Simulation summary

Calculations on SnGeSeS (Pmc2₁) with optB86b-vdW yield an atomic volume of 24 Å³/atom.

With r2SCAN+rVV10, we obtain for monoclinic Cu₂GeS₃ an atomic volume of 18 Å³/atom.

With r2SCAN+rVV10, we obtain for Li2HgSiSe4 (P21) an atomic volume of 24 Å³/atom.

Calculations on BaCaO₂ (R3̄m) with r²SCAN yield an atomic volume of 17 Å³/atom.

With PBEsol, we obtain for SmPd₂Pb (Pmma) an atomic volume of 22 Å³/atom.

Calculations on Ni₂BeGe (Fm3̄m) with r²SCAN yield an atomic volume of 10 Å³/atom.

With r²SCAN, we obtain for Li₂La₆Y₂Si₆O₂₄(O₂) (P1̄) an atomic volume of 13 Å³/atom.

With r²SCAN, we obtain for ZnTa2N4 (Fd-3m) an atomic volume of 12 Å³/atom.

Calculations on Zr5In4 (I4/mmm) with r²SCAN yield an atomic volume of 22 Å³/atom.

With r2SCAN+rVV10, we obtain for Mg₃CH₃Br₅ (P31m) an atomic volume of 19 Å³/atom.

With r2SCAN+rVV10, we obtain for Cr2Ge3O12 (P21/c) an atomic volume of 10 Å³/atom.

Measurements on WO3 (P21/c) find a volume of 13.24 Å³/atom (diffraction). With r2SCAN+U, we obtain for WO₃ (P2₁3) an atomic volume of 17 Å³/atom.

With r2SCAN+U, we obtain for KMn₂(PO₄)₃ (P2₁3) an atomic volume of 12 Å³/atom.

With r²SCAN, we obtain for MgSc2O4 (Cmcm) an atomic volume of 11 Å³/atom.

Calculations on Sc3TlB5 (R-3m) with r²SCAN yield an atomic volume of 12 Å³/atom.

With r²SCAN, we obtain for TaW₃Ir₄ (Pmm2) an atomic volume of 15 Å³/atom.

With r²SCAN, we obtain for Zr₂Co₂In (P4/mbm) an atomic volume of 17 Å³/atom.

Calculations on Hf₄Si₂As₆H (Cmm2) (no spin) with r²SCAN yield an atomic volume of 17 Å³/atom.

Calculations on YNi₆Si₆ (P4̄b2) with r²SCAN yield an atomic volume of 13 Å³/atom.

Calculations on NiAs-type MgSe (P63/mmc) with HSE06 yield an atomic volume of 20 Å³/atom.

Calculations on RbBiSe₂ (P6₃/mmc) with r2SCAN+rVV10 yield an atomic volume of 32 Å³/atom.

Calculations on Ca₂Ru₂O₇ (Fd3̄m) with r²SCAN yield an atomic volume of 12 Å³/atom.

Calculations on Ta₁₉Nb₄PbBi (P4mm) (no spin) with r²SCAN yield an atomic volume of 19 Å³/atom.

Calculations on NbSbO₅ (P2₁/c) with PBEsol yield an atomic volume of 12 Å³/atom.